According to PBE, Co₂OSSb₂ [Pm] has a formation energy of -0.34 eV/atom. At the BLYP level, SiTa₃ [Pm3̄n] (using the Mo₃Si cell parameters) shows a density of states within about 0.2 eV of the Fermi level of 1.060 states/eV per atom. According to MACE-MPA-0 (machine-learned potential), potassium hexachlorotellurate [P2₁/c] has a formation energy of -1.41 eV/atom. At the rVV10 level, AlBGa₂N₄ [Cm] (at a pressure of 3 GPa) shows a mean electron effective mass of 0.29 m_e. At the PBE level, Al₂Ru [I4/mmm] (at a pressure of 10 GPa) (remark: without LO-TO splitting) shows a highest zone-center phonon frequency of 467 cm-1. According to PBEsol, Y3C2Br [P-3m1] (remark: doubtful: the gap is so narrow that the bands may be crossed or inverted) has a theoretical smallest direct gap of 0.137 eV. According to MACE-MPA-0 (machine-learned potential), AlBa₂OsSe₆ [Fm3̄m] has a lowest optical phonon at the zone centre (negative if imaginary) of -95.66 cm⁻¹. At the vdW-DF-cx level, wurtzite cadmium sulphide [P6₃mc] (-1% (101̄0) biaxial strain) shows an energy relative to the unstrained cell of 1.042 meV/atom and a mean in-plane stress, positive in tension of -0.699 GPa. At the PBEsol level, aluminum arsenide [F4̄3m] (using the AlP cell parameters) shows a mean electron effective mass of 0.29 m_e. Measurements on unstrained AlAs (zincblende, F-43m) find an electron mass of 0.35 m_e (X minimum). At the PBE level, AgCu₂Ge [Pm] (uniaxially strained by -1.5% along [010]) (remark: doubtful) shows an energy relative to the unstrained cell of 0.736 meV/atom. According to HSE06, PbSeSnTe [R3m] has a theoretical band gap of 0.61 eV. At the PBE level, vacancy-ordered double perovskite Cl₆Rb₂W [Fm3̄m] shows a Poisson's ratio (Hill average) of 0.274, a longitudinal speed of sound in a polycrystal of 2.234 km/s, a transverse speed of sound in a polycrystal of 1.247 km/s and an elastic Debye temperature of 133.5 K. According to MACE-MPA-0 (machine-learned potential), PSbZn₃ [Pmm2] (+2.4% (001) biaxial strain) has an energy relative to the unstrained cell of 3.468 meV/atom and a mean in-plane stress, positive in tension of 1.014 GPa. According to PBEsol, B₂NP [P3m1] has a shear modulus (Hill average) of 191.3 GPa, a Young's modulus (Hill average) of 446.0 GPa, an elastic constant C11 of 462.0 GPa, an elastic constant C12 of 91.16 GPa, an elastic constant C13 of 62.35 GPa and an elastic constant C33 of 664.7 GPa. According to PBE, C₂SiTi [P3m1] (using the HfSiC₂ cell parameters) (remark: doubtful) has a mean electronic relative permittivity of 14.14 and a long-wavelength refractive index (mean over directions) of 3.760. At the PBE level, Ge₂O₅Y₂ [P3̄m1] (remark: doubtful: it includes the strain energy of another functional's geometry) shows a formation energy of -2.13 eV/atom. According to PBEsol, nickel(II) sulfide [Fm3̄m] (+1% (001) biaxial strain) has a volume of 12.8 Å³/atom. Experiment gives unstrained NiS (R3m) a volume of 14.02 Å³/atom (diffraction). According to MACE-MPA-0 (machine-learned potential), BaO₆PbRu₂ [I4̄2m] has a volume of 13.1 Å³/atom. According to PBE, Al₃As₂GaSb₂ [Cmm2] (remark: doubtful) has a mean electron effective mass of 0.13 m_e. At the LDA level, NiPtSi₂ [Pmc2₁] (-2% (010) biaxial strain) shows a lattice constant a of 3.356 Å, a lattice constant b of 5.875 Å, a lattice constant c of 5.233 Å, a density of 9.977 g/cm³, a mean distance to the nearest neighbour of 2.297 Å and a shortest distance from Si to its first shell of neighbours of 2.272 Å. At the PBEsol level, tellurium [Pm3̄m] shows a volume of 31.0 Å³/atom. Measurements on Te (P3121) find a volume of 34.00 Å³/atom (diffraction). At the PBEsol level, cubic perovskite PbSnO3 [Pm-3m] shows a volume of 14.2 Å³/atom. Experimentally, PbSnO3 (Fd-3m) has a volume of 15.39 Å³/atom (diffraction). According to r²SCAN, Ca₃Cu₈ [Im3̄m] has a formation energy of -0.08 eV/atom. According to HSE06@PBE, BaC₂Cl₂N₂PbS₂ [Pm] (uniaxially strained by -1.6% along [010]) has a theoretical band gap of 3.82 eV.